| compound | space group | case | theory | result | measured |
|---|---|---|---|---|---|
| rock-salt KBr | Fm-3m | at 1 GPa | rSCAN | calculated band gap 5.03 eV | KBr (Fm-3m) at ambient pressure: band gap = 7.4 eV |
| SnBi2Se4 (tin bismuth selenide) | Cccm | - | PET-MAD-S 1.6 (machine-learned potential) | energy of formation -0.35 eV per atom | - |
| AuAg2Sb | P-6m2 | - | MACE-MPA-0 (machine-learned potential) | bulk modulus 70 GPa | - |
| LaZr3Si4 (lanthanum zirconium silicide) | Pm | -1.5% isotropic strain within the (001) plane | r2SCAN | lattice constant a 5.429 Å; lattice constant b 3.760 Å; lattice constant c 7.569 Å; density 5.644 g/cm³; mean distance to the nearest neighbour 2.616 Å; shortest distance from Si to its first shell of neighbours 2.435 Å | - |
| TiRuAl2 intermetallic | Fm-3m | 4.5 GPa | PBEsol | density of states within about 0.2 eV of the Fermi level 0.973 states/eV per atom; mean Fermi velocity 2.499 10⁵ m/s; spin polarisation near the Fermi level 52.46 % | - |
| LaCrGe3 | P63/mmc | -1.5% biaxial strain in the (10-10) plane | PBEsol | lattice constant c 5.567 Å; density 7.541 g/cm³; mean distance to the nearest neighbour 2.568 Å; shortest distance from Ge to its first shell of neighbours 2.446 Å; longest distance from Ge to its first shell of neighbours 2.621 Å; strain normal to the (10-10) plane 0.813 % | unstrained LaCrGe3 (P63/mmc): a = 6.176, c = 5.745 Å (295 K, neutron powder diffraction) |
| CdPbO2 (cadmium lead oxide) | P4mm | fixed CdSnO2 cell | rev-vdW-DF2 | calculated band gap 0.78 eV | - |
| Hg6PAs | P-6m2 | 2 GPa | PBE+D3(BJ) | density of states within about 0.2 eV of the Fermi level 0.457 states/eV per atom | - |
| Ba2HfTaO6 | P4/mmm | - | PBE | energy of formation -3.14 eV per atom | - |
| In5AlP2Sb4 | P3m1 | on the lattice of In5AlAs2Sb4 | PBE | calculated band gap 0.00 eV | - |
| SrO | P63/mmc | - | PBE+D3(BJ) | energy of formation -2.77 eV per atom | SrO (NaCl type, Fm-3m): formation enthalpy = -3.068 eV/atom (298 K) |
| In2Ga3AlN6 | Cm | - | PBE | calculated band gap 0.75 eV | - |